Computed values

rock salt TeZn [Fm3̄m, No. 225] by DFT (PBE) → DOS near E_F (about ±0.2 eV) 0.512 states/eV per atom, average Fermi velocity 6.206 10⁵ m/s, G_VRH 20.04 GPa, VRH-averaged elastic modulus E 53.52 GPa, total energy per atom referenced to the zinc-blende (B3) structure 295.2 meV atom⁻¹, polycrystalline Poisson's ratio ν (Hill average) 0.335; vs measured: TeZn (F-43m): shear modulus 23.4 GPa, Young's modulus 61.1 GPa, Poisson's ratio 0.3 (isotropic average of measured elastic constants)
C₆GeSi₃ [Cm, No. 8] by rSCAN → DOS near E_F (about ±0.2 eV) 0.153 states/eV per atom
NbSbTe₄ [P6̄m2, No. 187] by r2SCAN+rVV10 → DOS near E_F (about ±0.2 eV) 0.705 states/eV per atom
BeCuP [P4/nmm, No. 129] by DFT (LDA) → DOS near E_F (about ±0.2 eV) 0.166 states/eV per atom
AuSb2 [Fm-3m] by optB86b-vdW → DOS near E_F (about ±0.2 eV) 0.325 states/eV per atom, elastic constant C11 90.14 GPa, elastic constant C12 70.92 GPa, elastic constant C44 -6.46 GPa
Si₇Sn [P3m1, No. 156] by DFT (PBEsol) → DOS near E_F (about ±0.2 eV) 0.111 states/eV per atom
damiaoite (In₂Pt), biaxial ε_∥ = +1%, (001) plane by DFT (PBEsol) → DOS near E_F (about ±0.2 eV) 0.384 states/eV per atom, average Fermi velocity 11.25 10⁵ m/s, E_strain 1.748 meV atom⁻¹, average in-plane normal stress (+ tensile, − compressive) 1.282 GPa
W2MoCrN4 [P-3m1], -3% uniaxial strain along [0001] by vdW-DF-cx (remark: doubtful: the average over energy may be far from the value at the Fermi level itself, and can even change the other way) → DOS near E_F (about ±0.2 eV) 0.448 states/eV per atom
cubic ReO3 [Pm-3m] by DFT (PBEsol) (remark: doubtful) → DOS near E_F (about ±0.2 eV) 0.221 states/eV per atom
ZrMoTe4 [P2/m] by DFT (LDA) → DOS near E_F (about ±0.2 eV) 0.713 states/eV per atom
CoFe₇ [Im3̄m, No. 229], biaxial ε_∥ = -1%, (001) plane by DFT (PBEsol) → DOS near E_F (about ±0.2 eV) 0.850 states/eV per atom, spin polarization ratio near the Fermi energy 27.33 %, largest local magnetic moment (spin contribution) 2.315 μB, E_strain 2.360 meV atom⁻¹, average in-plane normal stress (+ tensile, − compressive) -3.283 GPa
GaNbO2Se2 [Cmmm] by DFT (PBEsol) (remark: doubtful) → DOS near E_F (about ±0.2 eV) 0.108 states/eV per atom
hcp Ca, relaxed from hcp by DFT (PBE) → DOS near E_F (about ±0.2 eV) 1.179 states/eV per atom, free-carrier plasma energy averaged over all directions 3.664 eV, ab-plane unscreened plasma frequency 3.282 eV, bare c-axis plasma frequency ω_p,c 4.328 eV, direction-averaged resistivity scaling figure of merit (ρ_0λ) 19.58 10⁻¹⁶ Ω m², basal-plane ρλ 25.24 10⁻¹⁶ Ω m²
AlBaPt [P6̄m2, No. 187] by DFT (PBE) → DOS near E_F (about ±0.2 eV) 0.893 states/eV per atom
ReSSe [P6₃mc, No. 186] by rev-vdW-DF2 → DOS near E_F (about ±0.2 eV) 0.754 states/eV per atom
BiTe [Fm-3m], +1.5% biaxial strain in the (110) plane, other dimensions held by PW91 → DOS near E_F (about ±0.2 eV) 0.862 states/eV per atom
MoS₆W [P4mm, No. 99] by DFT (LDA) → DOS near E_F (about ±0.2 eV) 0.275 states/eV per atom
La2TiBiO6 [P4/mmm] by DFT (PBE) (remark: doubtful) → DOS near E_F (about ±0.2 eV) 0.537 states/eV per atom
GaNb₃ [Pm3̄n, No. 223], in the V₃Ga lattice by DFT (r2SCAN) → DOS near E_F (about ±0.2 eV) 0.925 states/eV per atom
STi [P6̄m2, No. 187] by DFT (r2SCAN) (remark: doubtful) → DOS near E_F (about ±0.2 eV) 0.152 states/eV per atom
NiAs-type NiSb, under uniaxial strain of +2% in the [0001] direction by DFT (r2SCAN) → DOS near E_F (about ±0.2 eV) 0.435 states/eV per atom, average Fermi velocity 6.803 10⁵ m/s, E_strain 2.792 meV atom⁻¹, axial stress under uniaxial loading (tensile positive) 2.850 GPa
Ag₃Cu₃Sn₂ [Pmm2, No. 25], biaxial ε_∥ = +2%, (001) plane by DFT (PBE) → DOS near E_F (about ±0.2 eV) 0.260 states/eV per atom
SbTaBi2Cl2 [P-6m2] by DFT (r2SCAN) → DOS near E_F (about ±0.2 eV) 0.422 states/eV per atom
CNTa₂ [Imm2, No. 44] by vdW-DF-cx → DOS near E_F (about ±0.2 eV) 0.532 states/eV per atom, average Fermi velocity 3.436 10⁵ m/s
FeMnNi₃Pt₃ [P4̄m2, No. 115], biaxial ε_∥ = +1.5%, (001) plane by DFT (r2SCAN) → DOS near E_F (about ±0.2 eV) 0.421 states/eV per atom, spin polarization ratio near the Fermi energy -32.56 %, largest local magnetic moment (spin contribution) 3.959 μB, E_strain 4.687 meV atom⁻¹, average in-plane normal stress (+ tensile, − compressive) 3.774 GPa
GeMoSi₃W [Amm2, No. 38], under uniaxial strain of +3% in the [100] direction by DFT (r2SCAN) (remark: doubtful) → DOS near E_F (about ±0.2 eV) 0.082 states/eV per atom
Pb₂Pd [I4/mcm, No. 140] by DFT (PBEsol) → DOS near E_F (about ±0.2 eV) 0.490 states/eV per atom, melting temperature T_m 735.9 K; vs measured: melting point 454 °C
Fe5Pd4Pt [P4/mmm], on the lattice of Fe5Co4Pt by optB88-vdW → DOS near E_F (about ±0.2 eV) 1.204 states/eV per atom, spin polarization ratio near the Fermi energy -75.78 %, largest local magnetic moment (spin contribution) 2.733 μB
As₂Sc₂Se₂Zr [Pmmm, No. 47], biaxial ε_∥ = -2%, (001) plane by DFT (PBE) → DOS near E_F (about ±0.2 eV) 0.370 states/eV per atom
Hf₃MoN₂ [Amm2, No. 38] by DFT (PBE) → DOS near E_F (about ±0.2 eV) 0.470 states/eV per atom
Hf4CN3 [Pm-3m], at 7.5 GPa by DFT (r2SCAN) → DOS near E_F (about ±0.2 eV) 0.245 states/eV per atom, G_VRH 200.6 GPa, VRH-averaged elastic modulus E 493.6 GPa, elastic constant C11 661.8 GPa, elastic constant C12 127.3 GPa, elastic constant C44 165.3 GPa
SnCdS2 [P4/mmm], +2% uniaxial strain along [100] by MS2 → DOS near E_F (about ±0.2 eV) 0.170 states/eV per atom, average Fermi velocity 6.588 10⁵ m/s